Simulation summary

Crystal & Symmetry & System & Theory & Remark & Total magnetic moment per atom [μB per atom] & measured \\
\hline
Mn3N2 & I4/mmm & -1% biaxial strain in the (001) plane & OFR2 & not the ground state & 1.36 & - \\
VO$_{2}$ (vanadium dioxide) & Fmm2 & - & HSE06+D3(BJ) & - & 0.33 & - \\
CrPtPdNi & P2/m & - & LAK & - & 0.22 & - \\
AlB2-type manganese diboride & - & - & TPSS & not the ground state & 0.59 & saturation moment per atom 0.19 μB (per Mn atom, corrected for Mn3B4 impurity) \\
MgIrF$_{6}$ & R$\bar{3}$ & - & r2SCAN+D3(BJ) & - & 0.12 & - \\
MnCoB$_{2}$ & Pmc2$_{1}$ & at 8 GPa & HSE06 & doubtful: the cell isn't fully relaxed & 1.15 & Co0.5Mn0.5B (alloy, Pnma) at ambient pressure: saturation moment per atom 0.4245 μB (VSM) \\
Pd$_{2}$CoIn & P4/mmm & - & PBEsol & - & 0.46 & - \\
KMoOsO$_{6}$ & P312 & - & LDA+U & - & 0.16 & - \\
NpRh2Ge2 & I4/mmm & +4.5% uniaxial strain along [001], other dimensions held & LDA & - & 0.82 & - \\
Mn$_{2}$Ru$_{5}$RhGa$_{4}$ & Cm & +3% biaxial strain in the (010) plane & TASK & not the ground state & 0.49 & - \\
ScAgCu$_{2}$F$_{8}$ & I$\bar{4}$ & +3.6% biaxial strain in the (001) plane & PBEsol & - & 0.17 & - \\
VMnFeGa & P$\bar{4}$3m & - & LDA & doubtful: the result may owe much to the strain of another method's geometry & 0.24 & VMnFeGa (alloy, disordered L2_1-type Heusler, Fe/Mn mixed 50:50, Fm-3m): saturation moment per atom 0.23 μB (5 K, isothermal magnetization) \\